Hf2InAl (P4/mmm) by PET-OMAD-S (machine-learned potential) → K_0 107 GPa
CsPbI3 (Cmcm, No. 63) by r2SCAN → K_0 15 GPa [measured: CsPbI3 (Pnma): bulk modulus = 14 GPa (powder, synchrotron XRD in a diamond anvil cell)]
Rh5NiIn6 (P2/m, No. 10) by PET-OMat-S (machine-learned potential) → K_0 140 GPa
RhGa4Al (I4/mcm, No. 140) by HISS → K_0 107 GPa
Ag3AuS2 (Ibam, No. 72) by PET-OMAD-S (machine-learned potential) (remark: doubtful: it relaxed to a cell whose proportions differ from the given one's by over 8%) → K_0 54 GPa
W3GeSi5 (I4mm, No. 107) by PBEsol → K_0 225 GPa
RuCuGa2 (P4/mmm, No. 123) by PBEsol → K_0 169 GPa
C14 Mg2Lu by PBEsol → K_0 46 GPa
MgAg2SiTe2S2 (C2, No. 5) by PBEsol → K_0 52 GPa
Co2PtNi9 (P-3m1) by MACE-MPA-0 (machine-learned potential) → K_0 220 GPa
W4B3 (C2/m, No. 12) by PET-OMat-S (machine-learned potential) → K_0 315 GPa
Ni4Au2Cu2Ag (Cm, No. 8) by MACE-MPA-0 (machine-learned potential) → K_0 143 GPa
InGaAl3Sb5 (Cm, No. 8) by PET-OMat-S+D3(BJ) (machine-learned potential) → K_0 50 GPa
Cd2ZnTe3 (C2, No. 5) by bond-order (force field) → K_0 41 GPa
Zr3NbTi2Ge4 (Amm2) by SevenNet-0 (machine-learned potential) → K_0 132 GPa
Nb5MoC6 (P-62m, No. 189) by SevenNet-l3i5 (machine-learned potential) → K_0 262 GPa
Tl3Sb2AsTe6 (C2/m, No. 12) by PBEsol (remark: doubtful: it relaxed to a cell whose proportions differ from the given one's by over 8%) → K_0 37 GPa
CoPt4 (R-3m, No. 166) by MEAM (force field) → K_0 272 GPa
Hf5C4N (Immm, No. 71) by PBEsol → K_0 256 GPa
orthorhombic RuB2 by MACE-MPA-0 (machine-learned potential) → K_0 302 GPa [measured: bulk modulus = 281 GPa (X-ray diffraction under pressure)]
LiRhS2 (P-3m1, No. 164) by SOGGA → K_0 78 GPa
CdHg3Zn2S6 (P3m1) by PBEsol → K_0 64 GPa
Cu2Sn3Pb (Pn-3m, No. 224) by r2SCAN → K_0 69 GPa
Cd4S3Se (Pmmm) by SOGGA11 → K_0 79 GPa
NiPdAuZn3 (I4/mmm, No. 139) by PBEsol → K_0 161 GPa
Nb2MoNi (P4/mmm) by PBEsol → K_0 216 GPa
ScZrPSe (R3m) by PBEsol → K_0 109 GPa
Pt7Ni4 (P-1, No. 2) by PBEsol → K_0 257 GPa
HfZrTiNi4P4 (Pm, No. 6) by SevenNet-0 (machine-learned potential) → K_0 163 GPa
InGaB4As6 (Cm, No. 8) by PBEsol (remark: doubtful: it relaxed to a cell whose proportions differ from the given one's by over 8%) → K_0 104 GPa
Mn4Co8Pb3Sb (Pm-3m, No. 221) by SevenNet-0 (machine-learned potential) → K_0 171 GPa
Bi3SeS3 (P21/m, No. 11) by r2SCAN → K_0 39 GPa